| Formula | Space group | System | measured | Theory | Remark | Volume per atom [Å3/atom] |
|---|---|---|---|---|---|---|
| NbGe₂Sb | R3m | - | - | PET-OMat-S (machine-learned potential) | doubtful: it relaxed to a cell whose proportions differ from the given one's by over 8% | 21.3 |
| 1T-TiSe₂ | P3̄m1 | pressurized to 2 GPa | TiSe2 (P-3m1) at ambient pressure: volume = 21.60 Å³/atom (diffraction) | DFT (LDA) | - | 19.1 |
| YAl₃N₄ | R3̄m | - | - | MACE-MPA-0 (machine-learned potential) | - | 9.9 |
| Fe | I4/mmm | - | Fe (Im-3m): volume = 11.78 Å³/atom (diffraction) | WC | - | 10.4 |
| t-Te | - | +1% uniaxial strain parallel to [11̄00] | unstrained Te (P3121): volume = 33.94 Å³/atom (diffraction) | SevenNet-l3i5+D3(BJ) (machine-learned potential) | - | 32.2 |
| InN | - | biaxially strained by +1% in the (0001) plane | unstrained InN (P63mc): volume = 15.39 Å³/atom (diffraction) | GFN1-xTB (tight binding) | - | 17.6 |
| β-Pt₂Si | - | -1.5% uniaxial strain parallel to [11̄00] | unstrained Pt2Si (I4/mmm): volume = 15.49 Å³/atom (diffraction) | DFT-PBEsol | - | 14.4 |
| TiTa₂Nb₃N₆ | P3m1 | biaxially strained by +1.6% in the (0001) plane | - | PET-MAD-S 1.6 (machine-learned potential) | - | 11.0 |
| MnP-type PtGe | Pnma | biaxially strained by +2.25% in the (001) plane | unstrained PtGe (Pnma): volume = 16.14 Å³/atom (diffraction) | PET-OMat-S (machine-learned potential) | - | 17.1 |
| berlinite (AlPO₄) | P3₁21 | biaxially strained by -1.6% in the (0001) plane | unstrained AlPO4 (P3121): volume = 12.86 Å³/atom (diffraction) | DFT-PBEsol | - | 12.8 |
| MnCoTi₂O₆ | R3 | - | - | PET-OMat-S (machine-learned potential) | not the ground state | 10.9 |
| MnAlO₃ | P1̄ | - | - | DFT-PBE | - | 9.7 |
| SrTi₂HfO₆ | R32 | - | - | DFT-PBE | - | 11.9 |
| CdSiN₂ | R3m | pressurized to 16 GPa | - | PBE+D3 | - | 11.2 |
| TaNb₂WRu₂ | P4mm | - | - | DFT (LDA) | - | 15.5 |
| HfTiZr₂O₈ | I4̄2m | - | - | MACE-MPA-0 (machine-learned potential) | - | 11.4 |
| rock-salt LiCl | - | -1% uniaxial strain parallel to [111] | unstrained LiCl (Fm-3m): volume = 17.00 Å³/atom (diffraction) | BLYP | - | 17.7 |
| TaNbN2 | P3m1 | -2% uniaxial strain along [11-20] | - | DFT-PBEsol | - | 10.3 |
| Os₄GeSi₃ | R3 | - | - | PET-OMat-S (machine-learned potential) | - | 14.1 |
| Zr₂Ti₂NbN₅ | C2/m | - | - | DFT-PBEsol | - | 10.6 |
| ZnAsS | Pnma | - | - | DFT-PBEsol | - | 21.9 |
| Sc₃Si₂N₃O₄ | I4̄m2 | - | - | MACE-MPA-0 (machine-learned potential) | - | 9.8 |
| InGaP₂ | P3m1 | - | - | PET-OMat-S (machine-learned potential) | - | 23.6 |
| TaNbC₂ | P6̄m2 | biaxially strained by -1.6% in the (0001) plane | - | PET-OMat-S (machine-learned potential) | - | 11.4 |
| TaZrN₂ | P4/mmm | - | - | MACE-MPA-0 (machine-learned potential) | - | 11.6 |
| MoVC2 | P-3m1 | - | - | MACE-MPA-0 (machine-learned potential) | - | 10.0 |
| TiO₂ | P6₂22 | - | TiO2 (P42/mnm): volume = 10.39 Å³/atom (300 K, diffraction) | Buckingham (force field) | - | 21.4 |
| demicheleite-(Cl) (BiSCl) | - | - | volume = 25.79 Å³/atom (diffraction) | DFT (LDA) | - | 24.3 |
| BaCaZr2O6 | P4/mmm | - | - | DFT (LDA) | - | 13.8 |
| TlPbBr3 | Pm-3m | - | - | DFT-PBEsol | - | 39.5 |
| Hg11Ga4P4Cl16 | C2/m | - | volume = 29.07 Å³/atom (293 K, diffraction) | PET-OMAD-S (machine-learned potential) | - | 29.5 |
| CsCl-type MnHg | Pm3̄m | biaxially strained by -1.5% in the (111) plane | unstrained MnHg (Pm-3m): volume = 18.38 Å³/atom (diffraction) | DFT-PBE | - | 17.7 |